formula, space group, functional, volume [Å³/atom], experiment
FeTiNbO₆, Pna2₁, r2SCAN+U, 12, -
BaTiFeAs2, P3m1, r2SCAN, 24, -
Li₂EuGe, Fm3̄m, r2SCAN, 19, -
Sc₂PdPt, Fm3̄m, PBE, 18, -
BaFeH8, I-4m2, r2SCAN, 9, -
HgIBr, Cm, r2SCAN+D4, 37, -
Li₂WCl₆, P1̄, r2SCAN+U, 24, -
Sm₃TiSb₅, P6₃/mcm, r2SCAN+rVV10, 26, "volume = 25.49 Å³/atom (295 K, diffraction)"
SrCaRu₄As₄, P4/mmm, r2SCAN, 19, -
Mn₃CoN, P4̄m2, PBE, 11, -
PSeS, Fdd2, r2SCAN, 27, -
ZrNiGe, P6₃mc, PBE, 17, -
Fe₂O₃, C2, r2SCAN+U, 11, Fe2O3 (R-3c): volume = 10.09 Å³/atom (diffraction)
EuTaCN, R3m, r2SCAN, 13, -
CaLaMgTaO₆, Pc, r2SCAN, 12, -
TiO₂, P6₃/mmc, PBE, 31, TiO2 (P42/mnm): volume = 10.40 Å³/atom (diffraction)
BeCrBO4, C2/m, PBE, 8, -
AgF₂, Cmce, r2SCAN, 14, AgF2 (Pbca): volume = 13.59 Å³/atom (diffraction)
ZnFe2TcO6, R3, r2SCAN, 10, -
Cs₃TlPoS, P1̄, optB86b-vdW, 43, -
Cs₂FeCrS₄, C2, r2SCAN, 30, -
RaBaPbTeO₆, R3, HSE06, 17, -
MgAl₂Ge₂N₄, P3̄m1, r2SCAN+rVV10, 12, -
RuP₄, C222₁, r2SCAN, 16, RuP4 (P-1): volume = 15.44 Å³/atom (diffraction)